Calculated properties

LiThCu2P2 in P-3m1 was studied in r2SCAN, where its formation energy from the elements equals -0.83 eV/atom.
orthorhombic perovskite strontium hafnate in Pnma was studied in r2SCAN, where its formation energy from the elements equals -3.65 eV/atom. When it is measured, the formation enthalpy is -1784 kJ/mol (298 K, Kubaschewski's thermochemical tables).
SmRh6ZnAs3 in P-6m2 was studied in r2SCAN, where its formation energy from the elements equals -0.69 eV/atom.
Within r²SCAN+rVV10, AgAlGeSe4 in I-4 is found to have a formation energy from the elements of -0.54 eV/atom.
Within rev-vdW-DF2, B2SeS in P2/m is found to have a formation energy from the elements of -0.30 eV/atom.
GdNi in Cmcm was studied in r2SCAN, where its formation energy from the elements equals -0.32 eV/atom. In the lab, it shows a formation enthalpy of -60 kJ/mol, or -0.31 eV/atom (298 K, high temperature calorimetry).
ZrCuSi in Pnma was studied in r2SCAN, where its formation energy from the elements equals -0.71 eV/atom.
Within r²SCAN+rVV10, WOSe3 in C2/c is found to have a formation energy from the elements of -0.62 eV/atom.
La2ThO5 in R-3m was studied in r2SCAN, where its formation energy from the elements equals -3.87 eV/atom.
Pb5Mg2O12 in C2/m was studied in r²SCAN+rVV10, where its formation energy from the elements equals -1.34 eV/atom.
Ti2Ge2SbS in P4/nmm was studied in r2SCAN, where its formation energy from the elements equals -0.69 eV/atom.
SrLa2Cu2O6 in I4/mmm was studied in r2SCAN, where its formation energy from the elements equals -2.53 eV/atom.
Within r²SCAN+rVV10, Ba2CeAg2S5 in C2/m is found to have a formation energy from the elements of -1.70 eV/atom.
Within r2SCAN, Th3Cu4Sn4 in Immm is found to have a formation energy from the elements of -0.43 eV/atom.
barium zinc oxysulfide in Cmcm was studied in r2SCAN, where its formation energy from the elements equals -2.05 eV/atom.
Na2PtO2 in Immm was studied in r2SCAN, where its formation energy from the elements equals -1.25 eV/atom.
ZrIr2Si2 in P4/nmm was studied in r2SCAN, where its formation energy from the elements equals -1.00 eV/atom.
Within r²SCAN+rVV10, RbPrS2 in R-3m is found to have a formation energy from the elements of -2.13 eV/atom.
Within r2SCAN, Al3BO6 in P-1 is found to have a formation energy from the elements of -3.01 eV/atom.
Na2GeTeO6 in R3 was studied in r2SCAN, where its formation energy from the elements equals -1.68 eV/atom.
CrTiO5 in C2/c was studied in r²SCAN+rVV10, where its formation energy from the elements equals -2.38 eV/atom.
cadmium chloride in R-3m was studied in r²SCAN+rVV10, where its formation energy from the elements equals -1.43 eV/atom. When it is measured, the formation enthalpy is -389 kJ/mol, or -1.344 eV/atom (298 K).
Within r2SCAN, Sc3CoC4 in Immm is found to have a formation energy from the elements of -0.54 eV/atom.
KAuH2 in R-3m was studied in r2SCAN, where its formation energy from the elements equals -0.28 eV/atom.
Hg2Mo2O7 in P2/c was studied in r2SCAN, where its formation energy from the elements equals -1.63 eV/atom.
Within r2SCAN, KVO3·H2O in P21/m is found to have a formation energy from the elements of -1.95 eV/atom.
Within r2SCAN, KNdBe4P4 in P-3m1 is found to have a formation energy from the elements of -0.69 eV/atom.
Within r2SCAN, pyrochlore yttrium pyrogermanate in Fd-3m is found to have a formation energy from the elements of -2.85 eV/atom.
PbICl in P4/nmm was studied in r²SCAN+rVV10, where its formation energy from the elements equals -1.09 eV/atom.
double perovskite Ca2AlNbO6 was studied in r2SCAN, where its formation energy from the elements equals -3.29 eV/atom.
Within r²SCAN+rVV10, Th(NH2)N in P21/c is found to have a formation energy from the elements of -1.12 eV/atom.
TlHf2Te4 in P-3m1 (non-spin-polarized) was studied in r²SCAN+rVV10, where its formation energy from the elements equals -0.83 eV/atom.